First-principles data

Q: What does r2SCAN+rVV10 give for SnSbBr (P3m1) (remark: without LO-TO splitting)?
A: The highest optical phonon frequency at Γ is 172 cm⁻¹.

Q: What does GFN1-xTB (tight binding) give for Ga5NAs4 (R3m) (remark: without LO-TO splitting)?
A: The highest optical phonon frequency at Γ is 433 cm⁻¹.

Task: estimate the PET-MAD-S 1.6 (machine-learned potential) result for Ca3Hf3Pb2C2 (P-4m2) (remark: without LO-TO splitting).
Answer: highest optical phonon frequency at Γ 623 cm⁻¹

Task: estimate the PBE result for Cd3HgS3Se (P3m1) (remark: without LO-TO splitting).
Answer: highest optical phonon frequency at Γ 276 cm⁻¹

Task: estimate the PET-OMat-S+D3(BJ) (machine-learned potential) result for Zn2GeP2I2 (C2) (remark: without LO-TO splitting).
Answer: highest optical phonon frequency at Γ 382 cm⁻¹

Task: estimate the PBE+D4 result for KLiSe (potassium lithium selenide) (P4/nmm) (ε = +1.6% along [100], all other strain components zero) (remark: without LO-TO splitting).
Answer: highest optical phonon frequency at Γ 364 cm⁻¹

Task: estimate the PET-OMAD-S (machine-learned potential) result for tetragonal BaTiO3 (P4mm) (at 2 GPa) (remark: without LO-TO splitting).
Answer: highest optical phonon frequency at Γ 505 cm⁻¹
Experiment gives BaTiO3 (P4mm) at ambient pressure a highest zone-centre phonon of 515 cm⁻¹ (single crystal, Raman).

Task: estimate the MACE-MPA-0 (machine-learned potential) result for ordered Al0.4Sc0.6N (C2/m) (remark: without LO-TO splitting).
Answer: highest optical phonon frequency at Γ 597 cm⁻¹

Task: estimate the Stillinger-Weber (force field) result for CdZn2STe2 (Cm) (remark: without LO-TO splitting).
Answer: highest optical phonon frequency at Γ 417 cm⁻¹

Task: estimate the GFN1-xTB (tight binding) result for GeSi4C4Sn (P3m1) (remark: without LO-TO splitting).
Answer: highest optical phonon frequency at Γ 763 cm⁻¹

Q: What does MACE-MPA-0 (machine-learned potential) give for In2Al3AsSb4 (Imm2) (remark: without LO-TO splitting)?
A: The highest optical phonon frequency at Γ is 296 cm⁻¹.

Q: What does PW91 give for B1 TiC (remark: without LO-TO splitting)?
A: The highest optical phonon frequency at Γ is 509 cm⁻¹.